Compound	Symmetry	Case	Theory	Remark	Calculated maximum gap around the Fermi energy [eV]	Calculated energy separation between the highest filled and lowest empty states [eV]	observed
HfZrO4	Pc	neutral Zr vacancy, 24-atom cell	DFT-PBE	-	4.185	0.000	-
ZnO	P42/mnm	-	HSE06@PBE	-	2.592	2.592	ZnO (hexagonal): band gap 3.3 eV (298 K, direct, approximate)
2H-WS2	P63/mmc	-	DFT-HSE06	-	1.578	1.578	band gap 1.4 eV (bulk, indirect)
K<sub>6</sub>Si<sub>2</sub>O<sub>7</sub>	P2<sub>1</sub>/c, no. 14	neutral missing K atom (v<sub>K</sub>) (site 1 of 3), 30-atom supercell	DFT-PBEsol	-	3.546	0.000	-
strontium selenogallate	Cccm, no. 66	neutral interstitial Ar (Ar<sub>i</sub>), 28-atom supercell	DFT-PBEsol	-	1.748	1.748	-
2H-copper scandium oxide	-	neutral missing Cu atom (v<sub>Cu</sub>), 32-atom supercell	B3LYP	-	3.592	0.000	undoped CuScO2 (3-layer polytype, R-3m): optical gap 3.88 eV (powder, UV-vis absorption spectra)
ordered Si<sub>0.625</sub>Ge<sub>0.375</sub>	P-43m, no. 215	-	rSCAN	-	0.699	0.699	-
β-cristobalite SiO2	I-42d	neutral O vacancy, 24-atom cell	HSE06@PBE	-	6.918	6.918	undoped SiO2 (phase not stated): band gap 9.0 eV (300 K)
rhombohedral ordered In$_{0.5}$Ga$_{0.5}$AlO$_3$	R3	-	HSE06@PBE	-	4.835	4.835	-
WMoSe3Te	P3m1	Ta substituting for W, 1 in 4	PBE0	-	0.493	0.000	-
ordered Si<sub>0.75</sub>Ge<sub>0.25</sub>C	P-43m, no. 215	In replacing Ge (In<sub>Ge</sub>), 1/4 substitution	DFT-PBEsol	-	1.554	0.000	-
W4SSe7	P3m1	-	vdW-DF2	-	0.844	0.844	-
tetragonal BaTiO3	P4mm	-	WC	-	1.762	1.762	band gap 3.3 eV (tetragonal)
wurtzite boron monophosphide	-	As replacing P (As<sub>P</sub>), 1/18 substitution	HSE06@PBE	-	1.773	1.773	undoped BP (zinc blende, F-43m): band gap 2.02 eV (single crystal, 298 K, indirect, photo-emf at Au contact)
Ge<sub>5</sub>Si	P3m1, no. 156	neutral antisite Si on the Ge sublattice (Si<sub>Ge</sub>) (site 2 of 5), 24-atom supercell	HSE06@PBE	doubtful: the step to a band edge, which was taken from another method's bands, may not hold here	0.975	0.975	-
GeSi7	Pm	-	rSCAN	-	0.508	0.508	-
marcasite iron disulphide	-	-	DFT-HSE06	-	2.303	2.303	-
In3AlN4	Pm	neutral In-on-Al antisite, 32-atom cell	mBJ	-	1.326	1.326	-
MgZnGeO4	C2/m	N substituting for O (site 1 of 3), 4.17% N	optB88-vdW	-	1.644	0.400	-
InGaAs2	P3m1	Ge substituting for Ga, under -1.5% of biaxial strain in the (0001) plane, 1 in 9	rev-vdW-DF2	-	0.202	0.000	Ga0.5In0.5As (alloy): band gap 0.8 eV (polycrystal, 100 K, direct, n = 5e16 to 2.5e18 cm-3, photoconductivity)
ordered CdS<sub>0.5</sub>Te<sub>0.5</sub>	P3m1, no. 156	Sb replacing S (Sb<sub>S</sub>), +3% biaxial strain in the (0001) plane (indexed on the ordered cell), 16.7% Sb doping	vdW-DF-C09	doubtful: the moment doesn't fit the electron count, so bands are partly filled on this k-mesh	0.270	0.000	-
O3-sodium cobalt oxide	R-3m, no. 166	Cl replacing O (Cl<sub>O</sub>), 25% Cl substitution	DFT-PBE	doubtful: the run may have ended in a false, metastable or unconverged electronic or spin state	0.436	0.000	-
Sn3Si5	P-43m	neutral Sn-on-Si antisite (next to 1 Si and 3 Sn), 32-atom cell	HSE06@PBE	-	0.854	0.854	-
yttrium scandium aluminum nitride (Y<sub>3</sub>Sc<sub>2</sub>AlN<sub>6</sub>)	P3m1, no. 156	-	PBE0	-	1.843	1.843	-
indium digermanate	Fd-3m, no. 227	-	HSEsol	-	3.001	3.001	In2Ge2O7 (C2/m): band gap 4.43 eV
GeSi2C3	P3m1	P substituting for Si (3-fold site), 1 in 8	DFT-PBEsol	-	0.618	0.000	-
ordered Ga<sub>0.4</sub>Al<sub>0.6</sub>Sb	Cm, no. 8	-	DFT-r2SCAN	-	1.027	1.027	-
barium zirconium tin oxide (Ba<sub>2</sub>ZrSnO<sub>6</sub>)	Fm-3m, no. 225	neutral missing O atom (v<sub>O</sub>), 40-atom supercell	B3LYP	-	3.801	3.801	undoped BaZr0.5Sn0.5O3 (alloy, Pm-3m): band gap 4.2 eV (UV-vis diffuse reflectance at room temperature)
Cd<sub>2</sub>CaC<sub>3</sub>N<sub>6</sub>	C2/m, no. 12	O replacing N (O<sub>N</sub>) (site 1 of 2), 5.56% O substitution	mBJ	-	3.944	0.000	-
rubidium niobium oxide (Rb<sub>3</sub>NbO<sub>8</sub>)	I-42m, no. 121	-	revTPSS	-	2.981	2.981	-
Al<sub>2</sub>CS	R3m, no. 160	Ge replacing Al (Ge<sub>Al</sub>) (3-fold site), 7.14% Ge substitution	DFT-HSE06	-	1.560	0.000	-
Al<sub>6</sub>As<sub>5</sub>Sb	P3m1, no. 156	-	DFT-r2SCAN	-	0.951	0.951	-